Simulation summary

DFT-PBE run on In₄Au (Ccce), -1.5% biaxial strain parallel to (001) finished: volume per atom = 25.6 Å³/atom
PET-OMat-S+D3(BJ) (machine-learned potential) run on ZnTe (F4̄3m), P = 4 GPa finished: volume per atom = 26.3 Å³/atom [experiment: ZnTe (F-43m) at ambient pressure: volume = 28.08 Å³/atom (diffraction)]
DFT-PBEsol run on In₂Au₄Rb (I4/mcm), -0.8% strain applied along the [001] axis finished: volume per atom = 23.0 Å³/atom [experiment: unstrained In2Au4Rb (I4/mcm): volume = 23.06 Å³/atom (293 K, diffraction)]
SevenNet-l3i5 (machine-learned potential) run on Pb2ZrHfO6 (Pmm2) finished: volume per atom = 14.9 Å³/atom
DFT-PBE run on RuV2NbO8 (C2/m) finished: volume per atom = 10.6 Å³/atom
DFT (LDA) run on Hg₃Cd₂ZnS₃Te₃ (Cm), +0.5% biaxial strain parallel to (001) finished: volume per atom = 28.1 Å³/atom
DFT-r2SCAN run on spinel Ti₂MgO₄, -1.6% biaxial strain parallel to (001) finished: volume per atom = 10.7 Å³/atom
PET-OMat-S (machine-learned potential) run on WMoN2 (P63/mmc), -0.75% uniaxial strain along [0001] finished: volume per atom = 10.1 Å³/atom
MACE-MPA-0 (machine-learned potential) run on InBNAs (R3m) finished: volume per atom = 15.4 Å³/atom
DFT-PBE run on SmO (F4̄3m), P = 12 GPa finished: volume per atom = 18.0 Å³/atom [experiment: SmO (Fm-3m) at ambient pressure: volume = 15.52 Å³/atom (diffraction)]
rev-vdW-DF2 run on ordered ZrS₁.₅Se₀.₅ (P6̄m2) finished: volume per atom = 23.0 Å³/atom
DFT-PBE run on tetragonal TiBaO₃, +0.75% biaxial strain parallel to (001) finished: volume per atom = 13.5 Å³/atom [experiment: unstrained TiBaO3 (P4mm): volume = 12.86 Å³/atom (diffraction)]
DFT (LDA) run on AlB₂N₂Sb (Cm) finished: volume per atom = 15.2 Å³/atom
GFN1-xTB (tight binding) run on SnSiGe2 (P3m1), -3% uniaxial strain along [1-100] finished: volume per atom = 25.2 Å³/atom
MACE-MPA-0 (machine-learned potential) run on Te₂MoO₉ (P3̄m1) finished: volume per atom = 14.0 Å³/atom
DFT-PBEsol run on ordered Hf₀.₂₅Ti₀.₇₅O₂ (Cm) finished: volume per atom = 12.5 Å³/atom